First-principles data

According to DFT (LDA), In2Al2P3As [R3m] has a calculated E$_{gap}$ of 0.68 eV.
According to DFT-HSE06, ordered Mg$_3$Al$_{0.5}$In$_{0.5}$ [P4/mmm, no. 123] has a calculated E$_{gap}$ of 0.00 eV.
According to DFT-HSE06, Cu$_2$NiGeS$_4$ [I-4, no. 82] has a calculated E$_{gap}$ of 0.00 eV. In experiments on Cu2NiGeS4 (I-4), the band gap is 1.8 eV (film).
According to GAM, ordered Si$_{0.5}$Ge$_{0.5}$ [R3, no. 146] (at 7.5 GPa) has a calculated E$_{gap}$ of 0.00 eV. When Si0.5Ge0.5 (alloy, amorphous) is measured, the optical gap is 1.45 eV (film, hydrogenated a-Si,Ge:H, about 50 at.% Ge, glow discharge, Tauc plot).
According to r2SCANh, ordered Cd$_{0.5}$Hg$_{0.5}$O [R-3m, no. 166] has a calculated E$_{gap}$ of 1.56 eV.
According to DFT-HSE06, Zr$_3$AgZn$_2$ [P4/mmm, no. 123] (+1.6% biaxial strain in the (001) plane) has a calculated E$_{gap}$ of 0.00 eV.
According to DFT-HSE06, BeAg2SiS4 [I-4] has a calculated E$_{gap}$ of 3.39 eV.
At the DFT-HSE06 level, Pb$_2$SnSTe$_2$ [P3m1, no. 156] shows a calculated E$_{gap}$ of 0.79 eV.